1. PtRh2 (Immm): GGA-PBEsol density of states N(E) averaged over approximately EF ± 0.2 eV 1.579 states/eV per atom, average vF 4.077 10⁵ m/s, Drude plasma energy ħω_p averaged over directions 8.906 eV, ⟨ρλ⟩ (orientational average) 3.406 10⁻¹⁶ Ω m²
2. VCuO3 (Cmcm): r²SCAN ΔHf -1.85 eV atom⁻¹
3. BaCa4Cd (P4/mmm), +3% biaxial strain in the (001) plane: GGA-PBEsol lowest optical phonon frequency at Γ (imaginary shown as negative) 40.29 cm⁻¹
4. Zn4NiY (R3m): SevenNet-l3i5 (machine-learned potential) (remark: doubtful: the cell is unstable against strain in DFT) elastic tensor component C44 11.56 GPa, Poisson's ratio (Hill) 0.432, vL (polycrystal) 3.807 km s⁻¹, transverse sound velocity vt of the polycrystalline aggregate 1.315 km s⁻¹, θD^el 175.8 K
5. Sc2LaNO2 (P-3m1): WC ΔHf -2.74 eV atom⁻¹
6. Pd2WTi3 (Cmmm), under 1.5 GPa pressure: EAM (force field) (remark: doubtful: it relaxed to a cell whose proportions differ from the given one's by over 8%) atomic volume 16.7 Å³/atom
7. platinum diselenide (R-3m), under 0.5 GPa pressure: rev-vdW-DF2 calculated Eg^dir 0.606 eV
8. RbLaTl2I6 (R3): HSE atomic volume 52.1 Å³/atom
9. caesium borohydride (F-43m): SCAN0 calculated bandgap 7.83 eV
10. Al4PAs2Sb (Pmm2): GFN1-xTB (tight binding) lowest optical phonon frequency at Γ (imaginary shown as negative) -30.05 cm⁻¹
11. W2NbS4 (C2/m): HSE density of states N(E) averaged over approximately EF ± 0.2 eV 0.210 states/eV per atom
12. NiAsSe (Pmn21): r2SCAN+rVV10 atomic volume 16.9 Å³/atom; vs expt.: NiAsSe (P213): volume = 16.66 Å³/atom (diffraction)
13. chalcostibite copper antimony disulfide (Pnma), [001] axis strained uniaxially by -1%: LDA calculated bandgap 0.66 eV; vs expt.: CuSbS2 (Pnma): optical gap = 1.5 eV (surface oxidised to antimony oxide, optical measurements)
14. CoMn5 (P-62m): MACE-MPA-0 (machine-learned potential) atomic volume 10.7 Å³/atom
15. Cu2Al3 (P-3m1): GGA-PBEsol (remark: without LO-TO splitting) highest-frequency Γ mode without LO–TO splitting 356 cm⁻¹
16. La2AsTe (P4/mmm): r²SCAN ΔHf -1.84 eV atom⁻¹
17. MnRuNiAl (F-43m): AM05 elastic tensor component C12 161.8 GPa, elastic tensor component C44 135.0 GPa, maximum site-projected spin moment 3.075 μB, Poisson's ratio (Hill) 0.290, vL (polycrystal) 6.433 km s⁻¹, transverse sound velocity vt of the polycrystalline aggregate 3.496 km s⁻¹
18. Li4AgNI2 (Immm): GGA-PBEsol θD^el 225.4 K
19. MoTa7 (Cmmm): TM density of states N(E) averaged over approximately EF ± 0.2 eV 1.182 states/eV per atom
20. Zn3Hg3Mg2Se8 (P3m1): r²SCAN (remark: without LO-TO splitting) highest-frequency Γ mode without LO–TO splitting 319 cm⁻¹
21. VSnSe2Te2 (P3m1): r2SCAN+rVV10 ΔHf -0.29 eV atom⁻¹
22. SrCaBeP2 (Cmc21): HSE calculated bandgap 1.46 eV
23. Se4O9 (R-3), (0001) plane strained biaxially by -3%, remaining dimensions unchanged: rVV10 calculated bandgap 1.38 eV
24. MoGeO2 (C2/m), (010) biaxial strain, ε = -2%: LDA (remark: doubtful) elastic strain energy 9.727 meV atom⁻¹